MACE-MPA-0 (machine-learned potential) predicts that Y2CdZn [Pmma] has an enthalpy of formation of -0.36 eV atom⁻¹.
PET-OMAD-S (machine-learned potential) predicts that RbGaAsH [P6$_{3}$mc, No. 186] has an enthalpy of formation of -0.38 eV atom⁻¹.
HSE predicts that Sc$_{2}$AlGaN$_{4}$ [Pm, No. 6] (superlattice, 1/1 stacking) (remark: doubtful: it includes the strain energy of another functional's geometry) has an enthalpy of formation of -1.40 eV atom⁻¹.
LDA gives V$_{2}$MnAl [P4$_{2}$/mmc, No. 131] (remark: doubtful: it includes the strain energy of another functional's geometry) an enthalpy of formation of -0.22 eV atom⁻¹.
MACE-MPA-0 (machine-learned potential) gives ordered SrYAgSe0.5S0.5Te2 [Amm2, orthorhombic] an enthalpy of formation of -1.34 eV atom⁻¹.
PET-OMat-S (machine-learned potential) predicts that SrMg$_{2}$SnGe [I4mm, No. 107] (superlattice, 1/1 stacking) has an enthalpy of formation of -0.44 eV atom⁻¹.
HSE gives ZrNb$_{2}$Cd [P4$_{2}$/mmc, No. 131] an enthalpy of formation of 0.15 eV atom⁻¹.
GGA-PBEsol predicts that C15 NbCo$_{2}$ [Fd$\bar{3}$m, No. 227] has an enthalpy of formation of -0.17 eV atom⁻¹. Measurements on NbCo2 (Fd-3m) find a formation enthalpy of -13.7 kcal/mol (298 K).
r²SCAN gives AuInGeSe$_{2}$S$_{2}$ [P$\bar{4}$, No. 81] (superlattice, 2/2 stacking) (remark: doubtful: it includes the strain energy of another functional's geometry) an enthalpy of formation of -0.38 eV atom⁻¹.
SevenNet-l3i5 (machine-learned potential) gives ScNiAl$_{2}$ [Cmcm, No. 63] an enthalpy of formation of -0.68 eV atom⁻¹.
SevenNet-l3i5 (machine-learned potential) gives PdPtTe$_{2}$ [P$\bar{3}$m1, No. 164] (superlattice, 1/1 stacking) an enthalpy of formation of -0.32 eV atom⁻¹.
GGA-PBEsol predicts that MnFeCo [Cmme, No. 67] (superlattice, 2/2 stacking) has an enthalpy of formation of 0.09 eV atom⁻¹.
r²SCAN+SOC gives MoWB [P4/mbm, No. 127] (superlattice, 1/1 stacking) an enthalpy of formation of -0.30 eV atom⁻¹.
MS-PBEl predicts that TaMoC2 [P-6m2] (1 + 1 superlattice) (remark: doubtful: it includes the strain energy of another functional's geometry) has an enthalpy of formation of -0.13 eV atom⁻¹.
HSE predicts that NbMoCN [P-3m1] (2 + 2 superlattice) (remark: doubtful: it includes the strain energy of another functional's geometry) has an enthalpy of formation of -0.47 eV atom⁻¹.
SOGGA predicts that Na$_{2}$SrS$_{2}$ [P$\bar{3}$m1, No. 164] has an enthalpy of formation of -1.44 eV atom⁻¹.
GGA-PBEsol gives BaSr$_{2}$Mg [P4mm, No. 99] an enthalpy of formation of -0.03 eV atom⁻¹.
GGA-PBEsol gives V$_{2}$CoNiSi$_{2}$ [P$\bar{6}$m2, No. 187] (superlattice, 1/1 stacking) an enthalpy of formation of -0.57 eV atom⁻¹.
LAK gives PbCu$_{2}$O$_{3}$ [Pmmn, No. 59] (remark: doubtful: it includes the strain energy of another functional's geometry) an enthalpy of formation of -0.97 eV atom⁻¹.
r²SCAN gives MgCuAgSnTe$_{4}$ [P2, No. 3] (superlattice, 2/2 stacking) an enthalpy of formation of -0.38 eV atom⁻¹.
PET-OMat-S (machine-learned potential) predicts that Ag2GeSTe2 [Cmc21] has an enthalpy of formation of -0.11 eV atom⁻¹.
AM05 predicts that LiNaNb$_{2}$Se$_{6}$ [Amm2, No. 38] (remark: doubtful: it includes the strain energy of another functional's geometry) has an enthalpy of formation of -0.62 eV atom⁻¹.
BEEF-vdW predicts that FeCoGaGe [P4/mmm, No. 123] (superlattice, 2/2 stacking) (remark: doubtful: it includes the strain energy of another functional's geometry) has an enthalpy of formation of -0.06 eV atom⁻¹.
GGA-PBEsol predicts that Hf$_{3}$N [R$\bar{3}$c, No. 167] has an enthalpy of formation of -1.05 eV atom⁻¹.
RPA@r²SCAN predicts that Cr$_{2}$B$_{3}$ [Cmcm, No. 63] (remark: doubtful: it includes the strain energy of another functional's geometry) has an enthalpy of formation of -0.39 eV atom⁻¹.
GGA-PBEsol predicts that YGa$_{2}$ [C2/m, No. 12] has an enthalpy of formation of -0.58 eV atom⁻¹. As measured, YGa2 (P6/mmm) has a formation enthalpy of -204.3 kJ/mol (powder, high-temperature direct synthesis calorimetry).
GGA-PBEsol gives VCrB$_{2}$ [Amm2, No. 38] (superlattice, 3/3 stacking) an enthalpy of formation of -0.74 eV atom⁻¹.
LDA gives dichromium phosphide [Fm$\bar{3}$m, No. 225] (remark: doubtful) an enthalpy of formation of -0.06 eV atom⁻¹.
r²SCAN+D3(BJ)-ATM gives Ta$_{4}$VW [Pmmm, No. 47] (superlattice, 1/1 stacking) an enthalpy of formation of -0.01 eV atom⁻¹.
PET-OMat-S (machine-learned potential) gives Ti2Ta2NbWCo2 [P-4m2] (1 + 1 superlattice) an enthalpy of formation of -0.10 eV atom⁻¹.
GGA-PBEsol gives MoWIrPt5 [Amm2] (1 + 1 superlattice) an enthalpy of formation of -0.24 eV atom⁻¹.
SCAN gives D019 trititanium aluminide (remark: doubtful: it includes the strain energy of another functional's geometry) an enthalpy of formation of -0.30 eV atom⁻¹. As measured, it has a formation enthalpy of -101.2 kJ/mol (from fcc Al and alpha-Ti).